{"formula": "BaAg₄S₃", "sg": "P-1, #2", "xc": "r2SCAN+rVV10", "E_form [eV atom⁻¹]": -0.67}
{"formula": "MgZnO₂", "sg": "I4₁/amd, #141", "xc": "r2SCAN", "E_form [eV atom⁻¹]": -2.27}
{"formula": "HfZrO2", "sg": "P321", "xc": "r2SCAN", "E_form [eV atom⁻¹]": -2.84}
{"formula": "La4O4ICl3", "sg": "P4mm", "xc": "r2SCAN+rVV10", "E_form [eV atom⁻¹]": -3.45}
{"formula": "Tl₂PtF₆", "sg": "P-3m1, #164", "xc": "r2SCAN", "E_form [eV atom⁻¹]": -1.86}
{"formula": "CsRbSn2I5Cl", "sg": "Pmc21", "xc": "r2SCAN", "E_form [eV atom⁻¹]": -1.14}
{"formula": "β-AuSe", "sg": "C2/m", "xc": "r2SCAN+rVV10", "E_form [eV atom⁻¹]": -0.09, "measured": "formation enthalpy -0.04333 eV/atom (powder, 298.15 K, EMF of solid-state galvanic cells)"}
{"formula": "4H-Ag", "sg": "P6₃/mmc, #194", "xc": "r2SCAN", "E_form [eV atom⁻¹]": 0.00}